Calculated properties

Formula	Symmetry	System	measured	Functional	Average volume per atom [A^3/atom]
ScMg3	Pm-3m, No. 221	-	-	PET-OMat-S (machine-learned potential)	23
BiSbSe2Te	R3m, No. 160	biaxially strained by -0.75% in the (0001) plane	-	r2SCAN+D3(BJ)	30
ordered Sc0.4In0.2Ga0.4N	R3m, No. 160	-	-	PET-OMat-S (machine-learned potential)	11
tetragonal PbTiO3	-	biaxially strained by +2.4% in the (100) plane	unstrained PbTiO3 (P4mm): volume = 12.66 Å³/atom (90 K, diffraction)	PET-OMat-S (machine-learned potential)	14
Mn2Ni4InGa	R-3m	-1.2% uniaxial strain along [1-100]	-	PET-OMat-S (machine-learned potential)	13
TaNbN2	Imm2	-3% biaxial strain in the (001) plane	-	PET-MAD-S 1.6 (machine-learned potential)	10
zinc blende Si0.5Ge0.5	-	biaxially strained by +2.4% in the (110) plane	-	PET-MAD-S 1.6 (machine-learned potential)	22
WMoSe4	P-6m2	+0.75% biaxial strain in the (0001) plane	-	PBE+D3(BJ)	20
Re2Co21B6	Fm-3m	-	volume = 10.02 Å³/atom (diffraction)	PBE	10
Cu4Ag2GaSn	Amm2	-	-	PBEsol	14
Y3V8MnGe10	Cm, No. 8	-	-	PBE	16
ThCr2Si2-type BaRu2As2	I4/mmm	-	-	PBE	22
W2MoS6	P3m1, No. 156	-	-	rVV10	19
PrNi2Si2	I4/mmm, No. 139	-	volume = 15.77 Å³/atom (diffraction)	PBE	16
Li6Hf2O7	C2/c, No. 15	biaxially strained by -3% in the (001) plane	-	PET-OMat-S (machine-learned potential)	10
SnHgSe2	P4/mmm, No. 123	pressurized to 1.5 GPa	-	LAK	27